DFT results

Formula, Space group, Theory, Enthalpy of formation [eV per atom], measured
La32N31Te, Pm-3m, DFT (r2SCAN), -1.5, -
Nd2MgSe4, Fd-3m, r2SCAN+rVV10, -1.9, -
L12 yttrium trialuminide, -, DFT (r2SCAN), -0.4, "YAl3 (P63/mmc): formation enthalpy -185.6 kJ/mol, or -0.4809 eV/atom (Calvet calorimetry)"
TiV3O9, Cc, r2SCAN+U, -2.5, -